According to PBEsol, ScLaO₃ in P2/m has a lowest zone-center optical phonon frequency (negative if imaginary) of -148.5 cm-1.

At the PW91 level, Be5Zr in P6/mmm shows a calculated band gap of 0.00 eV.

According to PBE+D3(BJ), VScAs₂Br₂ in Pm (+0.5% uniaxial strain parallel to [010]) has a volume per atom of 22.8 Å^3/atom.

According to GW (G0W0 from PBE), MgGeN₂ in P3m1 ((0001) plane strained biaxially by +0.5%) has a calculated direct band gap of 1.217 eV. Experimentally, MgGeN2 (Pna21) has a band gap of 4.28 eV (film, optical transmittance).

At the GW (G0W0 from PBE) level, Li₂NaKSe₂ in P4mm ((001) biaxial strain, ε_∥ = +2%, ε_⊥ = 0) shows a calculated direct band gap of 3.520 eV.

According to PBE, NaCsF₂ in R3̄m has a volume per atom of 20.1 Å^3/atom.

At the PET-OMat-S (machine-learned potential) level, SnVO₄ in Cmmm shows a volume per atom of 11.4 Å^3/atom.

At the PBEsol level, SnCoCu₂S₄ in Fmm2 ((001) plane strained biaxially by +1%) shows a calculated band gap of 0.00 eV.

At the LDA level, W₇TaN₈ in Fmm2 shows an electronic density of states near the Fermi level (within about 0.4 eV) of 0.456 states/eV per atom.

At the PBE level, ZnHg₂MgTe₄ in Pmm2 (remark: doubtful: it includes the strain energy of another functional's geometry) shows an enthalpy of formation of -0.41 eV/atom.

At the PBEsol level, NbYO₄ in Cmmm (at p = 1.5 GPa) shows a cell length a of 6.872 Å, a b-axis lattice constant of 7.057 Å, a c of 3.209 Å, a density of 5.246 g/cc and a mean distance to the closest neighbouring atom of 2.013 Å. Experimentally, NbYO4 (C2/c) at ambient pressure has a density of 5.52 g/cm³.

According to r2SCAN, SbGa₂As₃ in P3m1 has an electronic density of states near the Fermi level (within about 0.2 eV) of 0.260 states/eV per atom.

According to PBE, AlSb in F-43m (remark: doubtful) has a conduction-band effective mass of 0.17 mₑ. Measurements on it find an electron mass of 0.39 m_e (300 K).

At the revPBE level, AlGa₅As₆ in Cm shows a conduction-band effective mass of 0.02 mₑ.

At the PET-OMAD-S (machine-learned potential) level, AlSc₄N₅ in I4/mmm shows an enthalpy of formation of -1.89 eV/atom.

According to SevenNet-l3i5 (machine-learned potential), Cd₂VGe in P4/mmm has a lowest zone-center optical phonon frequency (negative if imaginary) of 53.54 cm-1.

According to r2SCAN, CrSi2-type Sn₂Hf ((0001) plane strained biaxially by +1.2%) has a volume per atom of 22.7 Å^3/atom.

According to r2SCAN, MnSnO3 in R-3 (on the lattice of MnGeO3) has a mean distance to the closest neighbouring atom of 1.971 Å and a mean distance between the tin site and the 6 closest atoms of 2.015 Å.

At the LDA level, a nanosheet of ReMoSe₄ shows a workfunction of 4.57 eV.

According to PET-OMAD-S (machine-learned potential), TiN ((001) plane strained biaxially by -1%) has a strain energy per atom of 3.974 meV/atom and a mean in-plane stress (negative in compression) of -7.018 GPa.

According to HSE06, Au₄NBr in P4̄3m has a calculated direct band gap of 1.853 eV.

According to r2SCAN, Co₂Cr₂Na₃O₈ in Pmmn has a maximum atom-resolved spin moment of 2.700 μ_B.

According to HSE06, ScSbSTe₂ in R3m has a calculated band gap of 1.25 eV.

According to PBEsol, WNb₃O₈ in C2/m (+1.5% uniaxial strain parallel to [010]) (remark: doubtful: the average over energy may be far from the value at the Fermi level itself, and can even change the other way) has an electronic density of states near the Fermi level (within about 0.4 eV) of 0.468 states/eV per atom.

According to revPBE, LiCoPO4 in I-4 has a maximum atom-resolved spin moment of 2.417 μ_B. In experiments on LiCoPO4 (olivine, Pnma), the ordered moment is 3.35 μB (for Co).

At the MACE-MPA-0 (machine-learned potential) level, TiCuLa₂S₆ in Fm3̄m shows a volume per atom of 20.9 Å^3/atom.

At the MACE-MPA-0 (machine-learned potential) level, MoW₃ in Cmmm shows a volume per atom of 15.9 Å^3/atom.

At the CHGNet 0.3.0 (machine-learned potential) level, Cu3Au-type InPt₃ shows a Voigt–Reuss–Hill shear modulus of 19.58 GPa, an E_Hill of 56.73 GPa, an elastic modulus C11 of 197.9 GPa, an elastic modulus C12 of 177.4 GPa, an elastic modulus C44 of 30.06 GPa and a Hill-averaged Poisson ratio of 0.449.

At the optB88-vdW level, GeSi2C2Sn in P3m1 (+2.25% biaxial strain in the (0001) plane, other dimensions held) shows a calculated band gap of 0.00 eV.

At the PBEsol level, Sn₂ZrPb₃O₉ in Pmm2 shows a volume per atom of 14.0 Å^3/atom.

At the PBE level, SiGe in P-3m1 (+1.5% biaxial strain in the (0001) plane) shows a cell length a of 4.011 Å, a c of 19.50 Å, a density of 3.693 g/cc, a mean distance to the closest neighbouring atom of 2.442 Å, a minimum distance from Si to its nearest neighbors of 2.431 Å and a distance from Si to its farthest first-shell neighbor of 2.454 Å.

At the PBEsol level, SnTiBa₂O₆ in P4/mmm (+3% uniaxial strain parallel to [100]) shows a calculated band gap of 2.17 eV.